Mg2PtPd in P4/mmm
functional: HSE12s
bulk modulus: 115 GPa

Na2SiTeO6 in R3
functional: SevenNet-0 (machine-learned potential)
bulk modulus: 87 GPa

KRbAsOF5 in Imm2
functional: DFT-PBEsol
bulk modulus: 18 GPa

TiSnO3 in P2_1/m
functional: DFT-r2SCAN
bulk modulus: 44 GPa
measured: TiSnO3 (R-3): bulk modulus 23 GPa (synchrotron powder diffraction in a diamond anvil cell to 19 GPa)

Li3H3ICl2Br3 in Cm
functional: DFT-PBEsol
bulk modulus: 11 GPa

Cr6AlGe in Pm-3
functional: DFT-HSE06
bulk modulus: 256 GPa

antiperovskite Y3TlC in Pm-3m
functional: PET-OMAD-S (machine-learned potential)
bulk modulus: 78 GPa

PdRaCl6 in R-3m
functional: DFT-PBEsol
bulk modulus: 24 GPa

sphalerite-type CdTe, at 1 GPa
functional: DFT-r2SCAN
bulk modulus: 45 GPa
measured: CdTe (zincblende, F-43m): bulk modulus 42 GPa (powder, high-pressure XRD)

MoZr2B6 in P6/mmm
functional: DFT-PBEsol
bulk modulus: 268 GPa

NiPd2Cu3P6 in R-3
functional: DFT-PBEsol
bulk modulus: 140 GPa

Na3La3S3Te2Se in Cm
functional: HISS
bulk modulus: 35 GPa

LiKSO4 in F-43m
functional: DFT-PBEsol
bulk modulus: 43 GPa

Ti2NbMoN4 in P-6m2
functional: PET-OMAD-S (machine-learned potential)
bulk modulus: 293 GPa

Ni5Ta in C2/m
functional: DFT-PBEsol
bulk modulus: 239 GPa

AlGa2PAs2 in I-4m2
functional: PET-OMat-S (machine-learned potential)
bulk modulus: 66 GPa